r2SCAN meta-GGA run on Mg5Se2Te3 in C2/m, (100) surface, 4.6 Å film finished: mean nearest-neighbour distance = 2.706 Å, slab thickness between the outermost nuclei = 4.548 Å, minimum interatomic distance = 2.570 Å
r2SCAN+D3(BJ) run on anhydrous lithium hydroxide (LiOH) in P4/nmm finished: a-axis lattice constant = 3.486 Å, mass density = 1.590 g cm⁻³, mean nearest-neighbour distance = 1.285 Å [observed: a = 3.553, c = 4.348 Å, density 1.5 g/cm³ (298 K)]
MACE-MPA-0 (machine-learned potential) run on ZnMg4O5 in Immm (remark: without LO-TO splitting) finished: highest phonon wavenumber at q = 0 (without LO–TO splitting) = 564 cm⁻¹
r2SCAN+SOC run on Pb4Pt in P4/nbm finished: average DOS within approximately ±0.2 eV of the Fermi level = 0.475 states/eV per atom
DFT (PBEsol) run on cadmium hafnate (CdHfO3) in R3c finished: V/N = 12.6 Å³/atom
r2SCAN+D3(BJ) run on Sn2S3Se in C2/m, 2D sheet, 1 layer thick finished: mean nearest-neighbour distance = 2.592 Å, out-of-plane distance between the outermost atoms = 3.075 Å, a-axis lattice constant = 3.699 Å, unit-cell parameter b = 6.399 Å
r2SCAN meta-GGA run on palladium (Pd), film with its surfaces parallel to the (10-10) planes, ca. 14 Å thick, outermost palladium exchanged for rhodium (remark: doubtful) finished: WF = 5.10 eV
DFT-LDA run on Ge2SbGaTe5 in P3m1, neutral Te_{Ga}, 36-atom simulation cell finished: average DOS within approximately ±0.4 eV of the Fermi level = 0.302 states/eV per atom
DFT (PBEsol) run on indium(II) selenide (InSe) in Pnnm, (001) slab, 6.2 Å slab finished: VBM depth below vacuum = 5.35 eV
HSE06 hybrid DFT run on 3R graphite (carbon), 2D sheet, 4L (remark: doubtful) finished: WF = 4.34 eV [observed: C (graphene, P63/mmc): work function 4.34 eV (monolayer, film)]
PET-OMat-S+D3(BJ) (machine-learned potential) run on InAlAg2Cl8 in P-1 finished: bulk modulus = 20 GPa
PBE0 run on β-trisilicon tetranitride, C_{N} (site 1 of 2), 1-in-16 replacement finished: calculated highest occupied to lowest unoccupied eigenvalue gap = 2.690 eV, maximum spin magnetic moment on a single atom = 0.387 Bohr magnetons
DFT (PBEsol) run on HfTi3 in Imm2, (100) surface, 7.5 Å film finished: WF = 3.27 eV
PET-OMat-S (machine-learned potential) run on ZnSiN2 in P3m1, neutral Cu interstitial, 36-atom cell, from the pure elements finished: ΔE_f = 2.33 eV
DFT (PBEsol) run on Ni3Co3Fe2 in Pmmm, Pt_{Co} (next to 2 Co, 4 Fe and 6 Ni), dopant: Pt, 8.33% (remark: doubtful: the average over energy may be far from the value at the Fermi level itself, and can even change the other way) finished: average DOS within approximately ±0.4 eV of the Fermi level = 0.889 states/eV per atom
PBE0@PBE run on CdPbO2 in P4mm, sheet, 2 layers (remark: doubtful) finished: VBM depth below vacuum = 5.35 eV
DFT (PBEsol) run on Al4Ga3InP6As2 in Pm finished: mean Ga–neighbor distance (4 nearest neighbors) = 2.391 Å, mean In–neighbor distance (4 nearest neighbors) = 2.511 Å
PET-OMAD-S (machine-learned potential) run on Ge3Sn in P-4m2, neutral V_{Ge} (next to 4 Ge), in the tin-rich limit, using a cell of 32 atoms finished: ΔE_f = 1.92 eV
r2SCAN meta-GGA run on CdLi3Na3Br8 in C2/m, neutral V_{Li} (site 2 of 2), 30-atom simulation cell finished: net spin magnetisation per cell = 0.986 Bohr magnetons, maximum spin magnetic moment on a single atom = 0.092 Bohr magnetons
DFT (PBE) run on InTi2N3 in P-3m1, O_{N} (next to 3 In and 3 Ti), 1-in-12 replacement (remark: doubtful: it includes the strain energy of another functional's geometry) finished: substitutional energy = -2.02 eV
DFT-LDA run on Mo4S3Te5 in Pm, neutral V_{Te} (site 1 of 5), 24-atom simulation cell finished: calculated highest occupied to lowest unoccupied eigenvalue gap = 0.000 eV
PBE0@PBE run on SiGeO4(100) slab in Cmmm, 12.3 Å slab finished: calculated energy gap = 5.07 eV
PET-MAD-S 1.6 (machine-learned potential) run on Nb6SiC2N3 in Amm2 finished: Debye temperature from elastic constants = 595.4 K
DFT (PBE) run on Al2CuAg2(001) slab in C2/m, 9.3 Å slab finished: calculated energy gap = 0.00 eV
DFT (PBEsol) run on NiCoFe(11-20) slab in P3m1, 6.1 Å slab finished: net magnetic moment μ = 1.70 μ_B/atom
PET-OMAD-S (machine-learned potential) run on GaHf2 in I4/mcm finished: ΔE_f = -0.45 eV/atom
PET-OMat-S (machine-learned potential) run on sulvanite-type copper tantalum sulfide in P-43m finished: V/N = 21.1 Å³/atom
rVV10 run on SnMg4GeSi2N8 in P1 finished: hole eff. mass (directional harmonic avg.) = 1.732 m_e
DFT (PBEsol) run on AlNi4As3 in P-6m2, Ge_{Al}, 1-in-4 replacement finished: average DOS within approximately ±0.4 eV of the Fermi level = 0.523 states/eV per atom
MACE-MPA-0 (machine-learned potential) run on TaCr3CN3(11-20) slab in P3m1, 4.1 Å slab finished: specific surface energy = 1.96 J/m^2
PBE+D3(BJ) run on Janus SnSSe in P3m1, sheet, 4 layers (remark: doubtful) finished: VBM depth below vacuum = 6.36 eV
PBE+D4 run on InGaAl2P3As in Pmm2 finished: mixing energy relative to Ga2Al2P3As and In2Al2P3As in the Pmm2 structure = 0.399 meV atom⁻¹